Calculated properties

At the AMSET without the carriers' screening of phonons (r2SCAN's bands fitted to HSE06's, with spin-orbit coupling) level, BiCuOSe [P4/nmm] shows a mobility of holes at 300 K by AMSET of 19 cm²/(V s), a peak power factor with holes at 300 K by AMSET of 13.8 μW/(cm K²), a Seebeck coefficient with 10¹⁹ holes per cm³ at 300 K by AMSET of 403 μV/K, a peak figure of merit with holes at 300 K for an assumed lattice of 0.34, a mobility of holes at 300 K by AMSET along the second-best axis of 24 cm²/(V s) and a rate at which polar phonons scatter holes in the pure crystal at 300 K of 120.4 per ps. Experiment gives it a hole mobility of 22 cm²/(V s) (polycrystal, 1.1e+18 carriers per cm³, 295 K, Hall mobility). According to AMSET without the carriers' screening of phonons (r2SCAN's bands fitted to HSE06's, with spin-orbit coupling), Sc3Cu3Sb4 [No. 220] (temperature: 300, bands: hse06, carriers: holes, doping: 19) has a mobility of holes at 300 K by AMSET of 118 cm²/(V s), a mobility of holes at 300 K by AMSET along the second-best axis of 118 cm²/(V s), a share of polar phonons in the pure crystal's scattering of holes at 300 K of 89 %, a rate at which polar phonons scatter holes in the pure crystal at 300 K of 17.2 per ps, a mobility with 10¹⁹ holes per cm³ at 300 K by AMSET of 98 cm²/(V s) and a conductivity with 10¹⁹ holes per cm³ at 300 K by AMSET of 157 S/cm.